Calculated properties

When Ta2AlC MAX phase [P63/mmc, #194] (-2% isotropic strain within the (11-20) plane) is calculated with PET-MAD-S 1.6 (machine-learned potential), the volume is 13.9 Å³/atom.

We ran OFR2 on rhombohedral Pt6SnPb5 [R32, #155] (-2.25% isotropic strain within the (0001) plane) and found that its volume is 21.0 Å³/atom.

We ran DFT-HSE06 on tetragonal Fr2AuCl5 [P4/mmm, #123] (remark: doubtful: it relaxed to a cell whose proportions differ from the given one's by over 8%) and found that its volume is 38.3 Å³/atom.

When Na4Cu2PSb [Amm2] is calculated with DFT-r2SCAN, the volume is 21.9 Å³/atom.

When orthorhombic Na2CuAs [Cmcm, #63] (uniaxially strained by -1% along [001]) is calculated with DFT-PBEsol, the volume is 20.4 Å³/atom.

We ran r²SCAN+D3(BJ) on tetragonal Bi2O2BrI [P4mm, #99] and found that its volume is 22.8 Å³/atom.

We ran DFT-PBEsol on tetragonal NiCo4 [I4/m, #87] and found that its volume is 10.4 Å³/atom.

When orthorhombic SnPtO4 [Cmmm, #65] is calculated with DFT-r2SCAN, the volume is 11.6 Å³/atom.

We ran HSE06+D3(BJ) on monoclinic PdNb2S4Se2 [C2/m, #12] (uniaxially strained by +1% along [010]) and found that its volume is 18.8 Å³/atom.

We ran DFT-r2SCAN on kesterite-type Cu2ZnGeTe4 and found that its volume is 27.2 Å³/atom.

When Rb5CuSbAs [R3m] is calculated with r²SCAN+D3(BJ)+SOC, the volume is 36.2 Å³/atom.

We ran rigid-ion Morse (force field) on rock-salt ZnO [Fm-3m] (-1% uniaxial strain along [111]) and found that its volume is 9.0 Å³/atom. When unstrained ZnO (P63mc) is measured, the volume is 11.90 Å³/atom (293 K, diffraction).

We ran MACE-MPA-0 (machine-learned potential) on GaPO4 [I-4] (+0.5% uniaxial strain along [110]) and found that its volume is 16.1 Å³/atom. In experiments on unstrained GaPO4 (P3121), the volume is 12.74 Å³/atom (293 K, diffraction).

We ran DFT-r2SCAN on orthorhombic InGa2AlAs4 [Amm2, #38] (uniaxially strained by -2% along [100]) and found that its volume is 23.9 Å³/atom.

We ran DFT (LDA) on ScPtPd2 [P4/mmm] and found that its volume is 14.9 Å³/atom.

We ran optB88-vdW on trigonal NaSrInF6 [P312, #149] and found that its volume is 16.2 Å³/atom.

When tetragonal Ag2ZnPbTe4 [I-42m, #121] (external pressure of 4 GPa) is calculated with DFT-PBEsol, the volume is 29.7 Å³/atom.

When orthorhombic BaLaAgS3 [Cmcm, #63] (uniaxially strained by -1.5% along [001]) is calculated with DFT-PBEsol, the volume is 24.9 Å³/atom.

We ran DFT-PBEsol on wurtzite gallium monophosphide (uniaxially strained by +0.8% along [11-20]) and found that its volume is 20.2 Å³/atom. In experiments on unstrained GaP (F-43m), the volume is 20.24 Å³/atom (diffraction).

When monoclinic AgAuS [P21/m, #11] (+2% isotropic strain within the (100) plane) is calculated with r²SCAN+rVV10, the volume is 22.2 Å³/atom.

We ran BEEF-vdW on cubic LiScCu4 [F-43m, #216] and found that its volume is 14.6 Å³/atom.

When monoclinic Nb3S5Te [Cm, #8] is calculated with rVV10, the volume is 21.5 Å³/atom.

We ran mBEEF on tetragonal LaRuAsO [P4/nmm, #129] and found that its volume is 18.1 Å³/atom.

When tetragonal Zn4SSeTe2 [I-42m, #121] is calculated with DFT-r2SCAN, the volume is 24.7 Å³/atom.